Calculated properties

| Compound | Space group | Case | Functional | Remark | Result | expt. |
|---|---|---|---|---|---|---|
| Al2Ga3N4Sb | Cm | - | PBEsol | - | V/N 13.3 Å3/atom | - |
| hexagonal diamond elemental silicon | - | +2% biaxial strain in the (11-20) plane | r²SCAN | without LO-TO splitting | highest optical phonon frequency at Γ 503 1/cm | unstrained Si (4-layer polytype, P63/mmc): highest zone-centre phonon = 516 cm⁻¹ (powder, Raman at room temperature) |
| MnMoTa8 | P-1 | at 5 GPa | r²SCAN | - | V/N 16.7 Å3/atom | - |
| Be2PSb3Si2 | C2 | - | r2SCAN-L | - | harmonic mean of the directional hole effective masses 0.232 m_0 | - |
| AgF2Na | P63/mmc | - | r2SCAN+rVV10 | - | calculated smallest valence-to-conduction band gap at the same k-point 2.265 eV | - |
| N4Ta3V3 | P4mm | - | r2SCAN+SOC | - | E_f -1.07 eV per atom | - |
| indium metal | Cmcm | - | rSCAN | doubtful: the k-mesh, or the interpolation on it, may be too coarse | density of states N(E) averaged over approximately EF ± 0.2 eV 0.461 states/eV per atom | - |
| Si5Sn | P3m1 | on the lattice of GeSi5 | PBEsol | - | density of states N(E) averaged over approximately EF ± 0.2 eV 0.122 states/eV per atom | - |
| AuSe4W | P2/m | - | SevenNet-0 (machine-learned potential) | doubtful: it relaxed to a cell whose proportions differ from the given one's by over 8% | Debye temperature from elastic constants 131.1 K | - |
| IrPTe | P213 | - | r2SCAN0 | - | V/N 18.1 Å3/atom | - |
| Ag7Pd | Fm-3m | - | PET-OMAD-S (machine-learned potential) | - | E_f -0.03 eV per atom | - |
| CCuNO | Cmcm | - | r2SCAN+D3(BJ) | - | V/N 12.3 Å3/atom | - |